{"compound": "LuS₂", "space_group": "P4/nmm", "method": "r²SCAN, from the optical spectrum", "plasma energy of the free electrons [eV]": 5.69}
{"compound": "Ca₂CoH₆", "space_group": "Fm3̄m", "method": "r²SCAN, from the optical spectrum", "plasma energy of the free electrons [eV]": 1.80}
{"compound": "CaYHf2N4", "space_group": "Imma", "method": "r²SCAN, from the optical spectrum", "plasma energy of the free electrons [eV]": 4.89}
{"compound": "IrTe2", "space_group": "Pnma", "method": "r²SCAN, from the optical spectrum", "plasma energy of the free electrons [eV]": 1.89, "lab value": "IrTe2 (P-3m1): plasma energy 4.84 eV (single crystal, in the basal plane, 300 K, reflectance)"}
{"compound": "KLi₂Ba₃Ag₂Po₂Te₆", "space_group": "Cmm2", "method": "r²SCAN+rVV10, from the optical spectrum", "plasma energy of the free electrons [eV]": 4.57}
{"compound": "Nb₃Sb", "space_group": "Pm3̄n", "system": "wavelength: 633, thickness: 10", "method": "PBEsol, from the optical spectrum", "plasma energy of the free electrons [eV]": 2.46}
{"compound": "Ag₂Al", "space_group": "Cmcm", "method": "r²SCAN, from the optical spectrum", "plasma energy of the free electrons [eV]": 7.60}
{"compound": "DyMgNi₄", "space_group": "F4̄3m", "method": "r²SCAN, from the optical spectrum", "plasma energy of the free electrons [eV]": 3.71}